DFT results

Calculations on T′-phase CuPr₂O₄ with r2SCAN+U+rVV10 (remark: 4f moments left out) yield a maximum local magnetic moment of 0.56 μB, a μ_0M_s of 0.00 T and a min(E_non-FM) − EFM of -157 meV per magnetic atom. In the lab, it shows an ordered moment of 0.4 μB (for Cu, neutron diffraction).

Calculations on Nb₆Sc₅MgO₂₄ (P1̄) with r2SCAN yield a shear modulus of elasticity of 68 GPa and an E of 180 GPa.

Calculations on HfSiO4 (I41/amd) with GW (G₀W₀@r2SCAN) yield a theoretical bandgap of 8.2 eV. In the lab, HfSiO4 (amorphous) shows a band gap of 6.0 eV.

With HSE06, we obtain for CsAsSe₂ (P2₁/c) a theoretical bandgap of 2.4 eV.

Calculations on NaLi2CaAlSiN4 (Pc) with r2SCAN yield a ΔEf of -1.1 eV/atom.

Calculations on Ga₂Mn₅B₂ (Cmce) with r2SCAN yield a ΔEf of -0.2 eV/atom.

With r2SCAN, we obtain for AuLaO (P4/nmm) a ΔEf of -2.4 eV/atom.

Calculations on BaBe13 (Fm-3c) with r2SCAN yield a shear modulus of elasticity of 99 GPa and an E of 217 GPa.

Calculations on Tl2Sc6Sb3Se6 (P-31m) with r2SCAN (remark: with spin-orbit coupling) yield a decomposition energy (negative if stable) of 51 meV per atom.

Calculations on Cu₃AsTe₄ (I4̄2m) with r2SCAN yield a volume per atom of 26 Å^3/atom.

Calculations on Ca4N2Cl (R-3m) with r2SCAN yield a ρ of 2.51 g/cc, a decomposition energy (negative if stable) of 3 meV per atom, a cohesion energy of 4.17 eV/atom and a density of states at the Fermi level of 0.11 per eV per atom.

Calculations on an Al₂AsP(101̄3) slab (P3m1) with r2SCAN yield an E_surf of 1.1 J m-2.

Calculations on a PtSi₂(111) slab (Fm3̄m) (sites: 2) with RPA, on RPBE's structures yield a RPA adsorption energy of H of -0.29 eV, a CO adsorption energy E_ads calculated within the random-phase approximation (RPA) of 0.18 eV and an E_ads(H) − E_ads(CO) (RPA) of -0.47 eV.

With the study of doping limits (r2SCAN+rVV10, against HSE06's band edges), we obtain for Cs3Bi2Cu3O6 (R-3m) a p-type Fermi-level pinning energy above the valence-band maximum of 0.86 eV.

With r2SCAN, we obtain for FeB-type ZrSi a r2SCAN full-QHA average linear CTE at 300 K of 7.7 ppm/°C and a percentage of the positive CTE contribution offset by negative-Grüneisen modes at 300 K (r2SCAN) of 0.00 %. Experiment gives ZrSi (phase not stated) a linear thermal expansion coefficient of 8.3 10⁻⁶/K.

With HSE06, we obtain for natisite-type TiLi₂SiO₅ a theoretical bandgap of 5.2 eV.

Calculations on TiAl₂O₅ (P2/m) with r2SCAN yield a ρ of 3.68 g/cc, a decomposition energy (negative if stable) of 22 meV per atom and a cohesion energy of 6.55 eV/atom. Measurements on TiAl2O5 (phase not stated) find a density of 3.67 g/cm³ (298 K, orthorhombic).

With the study of doping limits (r2SCAN, against HSE06's band edges), we obtain for TaAuK₂O₄ (P4/mmm) a p-type Fermi-level pinning energy above the valence-band maximum of 0.28 eV and an n-type doping limit below the CBM of 1.16 eV.

With r2SCAN+U, we obtain for a Ti₅Ca₂O₉(101̄) slab (P1̄) (on: cation) an O adsorption energy at a metal or metalloid cation site of -1.91 eV, an Ead of OH on a metal(loid) cation of -1.93 eV and an E_ads(O) − E_ads(OH) on a metal or metalloid cation of 0.02 eV.

With r2SCAN, we obtain for Bi₂Pd₁₅Ca₃ (P6₃/mmc) a ρ of 10.29 g/cc, a decomposition energy (negative if stable) of 48 meV per atom, a cohesion energy of 4.02 eV/atom and a density of states at the Fermi level of 0.35 per eV per atom.

Calculations on a VNbSn₂B₄O₆N₄(101̄3) slab (P312) with r2SCAN yield an E_surf of 1.1 J m-2.

Calculations on Cs4Mg3As2S2 (P2) with HSE06+D3 yield a theoretical minimum vertical gap between the valence and conduction bands of 1.89 eV, a theoretical band-gap energy (incl. SOC) of 1.85 eV, a ρ of 4.17 g/cc and a decomposition energy (negative if stable) of 134 meV per atom.

With HSEsol, we obtain for LiMg3InO5 (Cmcm) a theoretical minimum vertical gap between the valence and conduction bands of 4.93 eV, a ρ of 4.75 g/cc and a decomposition energy (negative if stable) of 29 meV per atom.

Calculations on SnGa₂MgN₄ (Pmn2₁) with r2SCAN yield a ΔEf of -0.5 eV/atom.